Calculated properties

* PbTa2O6 (R3): MACE-MPA-0 (machine-learned potential) V/N 14.0 A^3/atom
* CrVO4-type FePO4, spins ferromagnetic: DFT-r2SCAN cell length a 5.242 Å, b-axis length 7.805 Å, lattice constant c 6.317 Å, ρ 3.876 g/cm^3, average nearest-neighbor distance 1.596 Å [experiment: FePO4 (Cmcm): a = 5.231, b = 7.774, c = 6.333 Å (neutron powder diffraction, on the paper's own axes); FePO4 (ε, Cmcm): density 3.84 g/cm³ (metastable high-pressure polymorph)]
* wurtzite BP: DFT-PBE calculated E_g^dir 2.735 eV [experiment: BP (F-43m): smallest direct gap 4.25 eV (film, photo- and electroreflectance)]
* HfZrS2TeSe (Pm): DFT-HSE06 calculated band-gap energy 0.00 eV
* SnZrS4 (#164): PBE+D3(BJ) lowest q = 0 optical phonon frequency ν_opt (minus sign if imaginary) 19.95 1/cm, mean clamped-ion dielectric constant 8.977, static refractive index n(0) averaged over directions 2.996
* Sr2ZrTiO6 (#38), at 4 GPa: DFT-PBEsol (remark: doubtful) electron band mass 2.03 m_0
* InGa5As2Sb4 (P3m1): DFT-r2SCAN enthalpy of formation -0.28 eV/atom
* AlBNAs (#156): DFT-PBEsol bulk modulus 153 GPa
* SnPtS4 (P2/m): DFT-HSE06 calculated E_g^dir 2.281 eV
* Cs2SnI6 double perovskite: DFT-PBEsol polycrystalline longitudinal elastic wave velocity v_l 1.924 km/s, polycrystalline shear wave velocity 1.043 km/s, θ_D from elastic constants 99.02 K
* MnSb (#194), at 7.5 GPa: PW91 net magnetic moment μ 1.01 μB/atom [experiment: MnSb (P63/mmc) at ambient pressure: net moment 1.8 μB/atom]
* ThMn2Si2 (#139): DFT-PBEsol (remark: not the ground state) enthalpy of formation -0.64 eV/atom
* ReWS4 (#187), on the lattice of TaWS4: PBE+D3(BJ) average nearest-neighbor distance 2.408 Å, average distance from the Re site to its 6 nearest neighbors 2.390 Å
* Ti4CN3 (R-3m), +0.75% biaxial strain in the (0001) plane: PET-OMAD-S (machine-learned potential) V/N 9.5 A^3/atom
* CoNi2Si6 (#139): DFT-PBE V/N 13.1 A^3/atom
* Mn3AlC (#221), at 10 GPa: DFT-r2SCAN average DOS within approximately ±0.2 eV of the Fermi level 0.604 states/eV per atom, spin polarisation in the vicinity of the Fermi level -31.50 %, maximum atom-resolved spin moment 3.000 μB [experiment: Mn3AlC (perovskite type, Pm-3m) at ambient pressure: ordered moment 1.25 μB (for Mn)]
* ZnSe (#186), on the lattice of ZnS: PBEsol+D3(BJ) calculated E_g^dir 1.744 eV [experiment: unstrained ZnSe (F-43m): band gap 2.69 eV]
* Zn5HgS6 (P3m1): AM05 (remark: doubtful: it includes the strain energy of another functional's geometry) enthalpy of formation -0.62 eV/atom
* SbBO3 (#11): HSE06@PBE calculated E_g^dir 5.452 eV
* ZrNb3Al2C2 (#156), at 6 GPa: DFT (LDA) V/N 14.2 A^3/atom
* NaNbCl6, atomically thin sheet, -1.5% biaxial strain in its plane: r2SCAN+D3(BJ)-ATM calculated band-gap energy 2.60 eV
* GeSb2Te4, atomically thin sheet: vdW-DF2 (remark: doubtful) conduction band minimum below the vacuum level 5.36 eV
* AgLi5AlSn (#160), -2.4% uniaxial strain along [0001], other dimensions held: DFT-PBEsol calculated band-gap energy 0.00 eV
* ordered Ge0.5Si2.5N4 (#6), +0.8% biaxial strain in the (010) plane: GFN1-xTB (tight binding) harmonic mean of the directional hole effective masses 1.882 m_0, elastic strain energy 1.769 meV/atom, mean in-plane stress σ_∥ (positive = tensile) 3.028 GPa